orthorhombic FePt3Ni2 (Pmmm, no. 47), under biaxial strain of +1% in the (001) plane
functional: PET-OMat-S (machine-learned potential)
volume: 13.7 Å³ per atom

tetragonal GeWO5 (I4mm, no. 107), P = 4.5 GPa
functional: PBE
volume: 15.9 Å³ per atom

trigonal Au5Pd3Sn8 (P-3m1, no. 164), under biaxial strain of +0.75% in the (0001) plane
functional: PET-MAD-S 1.6 (machine-learned potential)
volume: 22.0 Å³ per atom

NiB (P63/mmc)
functional: r2SCAN
volume: 8.4 Å³ per atom
expt.: NiB (Cmcm): volume = 8.02 Å³/atom (diffraction)

tetragonal WMoO6 (P4/mmm, no. 123), P = 7.5 GPa
functional: PBEsol
volume: 13.3 Å³ per atom

trigonal HgZnS2 (P3m1, no. 156)
functional: PBE+D3(BJ)
volume: 22.5 Å³ per atom

trigonal Ta3NbS7Se (P3m1, no. 156), under biaxial strain of -3% in the (0001) plane
functional: PBE+D3(BJ)
volume: 17.8 Å³ per atom

In4Se3S (P3m1)
functional: PBE+D3
volume: 29.7 Å³ per atom

tetragonal La2NiSiS6 (P4/mmm, no. 123), P = 5 GPa
functional: PET-MAD-S 1.6 (machine-learned potential)
volume: 18.3 Å³ per atom

GeSi3C3Sn (P3m1)
functional: GFN1-xTB (tight binding)
volume: 14.2 Å³ per atom

Ba2TiSnO6 (P4/mmm), +1% biaxial strain in the (001) plane
functional: r2SCAN
volume: 13.7 Å³ per atom

hexagonal GaN (gallium(III) nitride) (P-6m2, no. 187)
functional: rVV10
volume: 14.2 Å³ per atom
expt.: GaN (P63mc): volume = 11.52 Å³/atom (diffraction)